Computed values

We ran r2SCAN+SOC on SrCa3Pt2Pd (space group R-3m) (R-3m order with 50% unlike pairs) and found that its N(E) within ~0.4 eV of EF is 0.305 states/eV per atom.
We ran PBEsol+DMFT on the Co-Ru compound Co6Ru (space group C2/m, no. 12) and found that its computed Eg is 0.00 eV.
We ran rVV10 on C22H15Cl2O6P (space group P1, no. 1) (remark: doubtful) and found that its hole effective mass (harmonic mean over directions) is 3.713 m0.
When the La-Cu-Al compound LaCuAl (space group P-6m2, no. 187) is calculated with SevenNet-0 (machine-learned potential), the C44 is 17.34 GPa, the polycrystalline Poisson's ratio ν (Hill average) is 0.394, the polycrystalline longitudinal elastic wave velocity vl is 3.537 km s⁻¹, the S-wave velocity of the polycrystalline material is 1.478 km s⁻¹ and the elastic Debye temperature θD is 176.3 K.
When Sc4PtCu2Ga (space group R-3m) is calculated with DFT-PBEsol (remark: without LO-TO splitting), the highest optical phonon frequency at Γ is 244 1/cm.
We ran WC on the W-Au compound WAu4 (space group I4/m, no. 87) (ε_[100] = +2%, uniaxial) (remark: doubtful: the average over energy may be far from the value at the Fermi level itself, and can even change the other way) and found that its N(E) within ~0.2 eV of EF is 0.974 states/eV per atom.
When calcium platinum oxide (CaPtO3) (space group P6_322, no. 182) is calculated with MACE-MPA-0 (machine-learned potential), the V/N is 14.0 A^3/atom. As measured, CaPtO3 (Cmcm) has a volume of 11.40 Å³/atom (diffraction).
When CaYB2Se6 (space group R-3) is calculated with DFT-PBEsol, the V/N is 25.6 A^3/atom.
When gold gallium sulfide (AuGaS2) (space group P4_2/m, no. 84) is calculated with DFT-HSE06, the C33 is 55.63 GPa, the C44 is 4.40 GPa, the polycrystalline Poisson's ratio ν (Hill average) is 0.238, the polycrystalline longitudinal elastic wave velocity vl is 1.948 km s⁻¹, the S-wave velocity of the polycrystalline material is 1.142 km s⁻¹ and the elastic Debye temperature θD is 119.2 K.
We ran DFT-HSE06 on tetramanganese nitride (space group Pm-3m, no. 221) (ε_[111] = +1.6%, uniaxial) and found that its computed Eg is 0.00 eV.
We ran DFT-r2SCAN on Cs2AuAs (space group Cmcm) (on the lattice of Cs2AuSb) and found that its hole effective mass (harmonic mean over directions) is 1.138 m0.
When lead tin zinc selenide (Pb5SnZnSe7) (space group R3m, no. 160) (ε_[0001] = +2%, uniaxial) is calculated with BEEF-vdW, the computed smallest direct gap is 0.790 eV.
When tungsten telluride (W5Te8) (space group C2/m, no. 12) (ε_[001] = +1.5%, uniaxial) is calculated with DFT-r2SCAN, the N(E) within ~0.4 eV of EF is 0.538 states/eV per atom, the ΔE vs. the undeformed cell is 1.976 meV/atom and the σ_uniaxial (tensile > 0) is 1.704 GPa.
When TiTa3Si2C6 (space group P3m1) is calculated with DFT-HSE06, the computed Eg is 0.00 eV.
We ran r2SCAN+rVV10 on Se2S (space group P1, no. 1) (-1.2% equibiaxial strain in (001)) and found that its ΔE vs. the undeformed cell is 0.767 meV/atom and its average of the two in-plane principal stresses (tension taken as positive) is -0.272 GPa.
When the Hg-Ag compound Hg7Ag2 (space group P-31m, no. 162) is calculated with rSCAN (remark: doubtful: it includes the strain energy of another functional's geometry), the formation energy is 0.09 eV/atom.
We ran DFT-r2SCAN on Co7Ni2Cu (space group P3m1) (-3.6% uniaxial strain along [0001], other dimensions held) and found that its avg. NN distance rNN is 2.400 Å, its shortest Ni–X distance (X in the first shell) is 2.414 Å and its maximum distance from Ni to its first-shell neighbors is 2.473 Å.
When niobium bismuth nitride (Nb2BiN6) (space group C2/m, no. 12) (in the Nb2BiO6 lattice) is calculated with DFT-PBEsol, the N(E) within ~0.2 eV of EF is 0.966 states/eV per atom.
When sodium copper manganese selenide (NaCuMnSe2) (space group Cm, no. 8) (-0.8% equibiaxial strain in (001)) is calculated with DFT-r2SCAN, the unit-cell parameter a is 7.028 Å, the b lattice parameter is 4.060 Å, the c is 7.193 Å, the density ρ is 4.846 g/cm³, the avg. NN distance rNN is 2.572 Å and the shortest Cu–X distance (X in the first shell) is 2.469 Å.
When the Ti-Co-Zn compound Ti2Co3Zn (space group P-3m1, no. 164) is calculated with SevenNet-0 (machine-learned potential), the bulk modulus K is 187 GPa.
We ran PBEsol+DMFT on the Ta-Zr-Co compound TaZr3Co4 (space group Pmmm, no. 47) and found that its computed Eg is 0.00 eV.
When vanadium nickel silicide (VNiSi) (space group Pnma, no. 62) is calculated with DFT-r2SCAN, the maximum distance from Si to its first-shell neighbors is 2.548 Å.
When Cd2ZnO2Cl2 (space group C2/m, no. 12) is calculated with DFT-r2SCAN, the formation energy is -1.32 eV/atom.
We ran DFT-PBEsol on MnTiH6 (space group R-3m) and found that its computed Eg is 0.00 eV.